[SCC-DFTB (tight binding)] β-tin silicon in No. 141: density of states within about 0.2 eV of the Fermi energy = 0.403 states/eV per atom, Fermi velocity averaged over the Fermi surface = 10.90 10⁵ m/s, G_VRH = 82.29 GPa, VRH Young's modulus = 208.0 GPa, ΔE (vs. Cmcm phase) = 278.9 meV atom⁻¹, ν (Hill average) = 0.264; vs lab value: Si (Fd-3m): shear modulus = 68.1 GPa (isotropic-solid value), Young's modulus = 162 GPa; Si (cubic, Fd-3m): Poisson's ratio = 0.28
[SevenNet-0 (machine-learned potential)] MgZnO2 in No. 156, biaxial ε∥ = -1.5%, (0001) plane: E(ε) − E(0) = 3.641 meV atom⁻¹, mean in-plane normal stress in the tension-positive convention = -3.215 GPa
[MACE-MPA-0 (machine-learned potential)] InScO2 in No. 194: K0 = 123 GPa
[SCAN] W3MoTe8 in No. 44: computed bandgap energy = 0.83 eV
[HSE06@PBE] WMo3S8 in No. 25, biaxial ε∥ = +0.75%, (010) plane: computed minimum direct band gap = 1.981 eV
[DFT (PBE)] NbMo2CrN4 in P2/m, +1.5% biaxial strain in the (100) plane: average volume per atom = 10.0 Å³/atom
[AM05] CaTiMoO6 in No. 149, +2% strain along [0001], no Poisson relaxation: computed minimum direct band gap = 2.843 eV
[DFT (PBEsol)] Pd5TlAs in No. 123, uniaxially strained by +1% along [100]: computed bandgap energy = 0.00 eV
[SCAN] W4Te3S5, sheet (remark: doubtful): electron work function = 5.20 eV
[DFT (PBE)] CuAu-ordered InGaP2 in P-4m2 (remark: without LO-TO splitting): top zone-centre optical mode = 326 cm⁻¹; vs lab value: InGaP2 (alloy, F-43m): highest zone-centre phonon = 372 cm⁻¹ (infrared transmission)
[DFT (PBE)] HfTiO4 (hafnium titanate) in No. 31, biaxial ε∥ = +1.5%, (001) plane: E(ε) − E(0) = 2.546 meV atom⁻¹, mean in-plane normal stress in the tension-positive convention = 1.449 GPa
[GW (G0W0@PBEsol)] ZnSiN2 (zinc silicon nitride) in No. 160: computed minimum direct band gap = 1.794 eV
[DFT (PBEsol)] SnSi3C2Ge2 in No. 25, uniaxially strained by -1.5% along [010]: a = 3.193 Å, b lattice parameter = 3.725 Å, c lattice constant = 10.87 Å, crystallographic density Dx = 4.779 g/cm^3, mean NN distance = 2.065 Å, shortest bond length from Ge to its first coordination sphere = 2.349 Å
[PET-OMAD-S (machine-learned potential)] Ta2VN3 in No. 174: average volume per atom = 10.5 Å³/atom
[DFT (PBEsol)] CdSiAs2 (cadmium silicon arsenide) in No. 122, in the ZnSiAs2 lattice: lowest optical phonon frequency at Γ (imaginary shown as negative) = 14.73 cm⁻¹
[DFT (PBEsol)] eskolaite (chromium(III) oxide), uniaxially strained by +2.25% along [11-20]: magnetic moment = 0.00 Bohr magnetons per atom
[DFT (PBEsol)] WSn2 in No. 180: average volume per atom = 19.5 Å³/atom
[DFT (PBE)] alpha-cesium tin iodide, biaxial ε∥ = -1.6%, (111) plane: average volume per atom = 49.5 Å³/atom; vs lab value: unstrained CsSnI3 (Pnma): volume = 43.59 Å³/atom (300 K, diffraction)
[PET-OMat-S (machine-learned potential)] ThFe2 in No. 227, in the ThOs2 lattice: G_VRH = 22.50 GPa, VRH Young's modulus = 64.30 GPa, elastic stiffness constant C11 = 174.8 GPa, elastic stiffness constant C12 = 139.6 GPa, elastic stiffness constant C44 = 26.49 GPa, ν (Hill average) = 0.429
[DFT (PBE)] Fe2CoPd in No. 139: crystallographic density Dx = 9.084 g/cm^3, mean NN distance = 2.602 Å, a = 3.741 Å, c lattice constant = 7.236 Å, Pd-site bond length averaged over the 12 nearest neighbours = 2.617 Å
[DFT (LDA)] PbNbO3 in No. 221: density of states within about 0.2 eV of the Fermi energy = 0.377 states/eV per atom
[DFT (r2SCAN)] IrPt7 in Cmmm, -1% biaxial strain in the (001) plane: density of states within about 0.2 eV of the Fermi energy = 1.542 states/eV per atom
[PBE+D3(BJ)] TaW2MoSe8 in P3m1, -2.4% biaxial strain in the (0001) plane: a = 3.238 Å, c lattice constant = 25.66 Å, crystallographic density Dx = 9.099 g/cm^3, mean NN distance = 2.535 Å, shortest bond length from Se to its first coordination sphere = 2.520 Å, longest center-to-vertex distance in the Se coordination polyhedron = 2.562 Å
[DFT (PBE)] ZrSn2S6, sheet, biaxially strained in plane by -0.5%: E(ε) − E(0) = 0.650 meV atom⁻¹, average in-plane stress σ2D (+ tensile, − compressive) = -0.422 N/m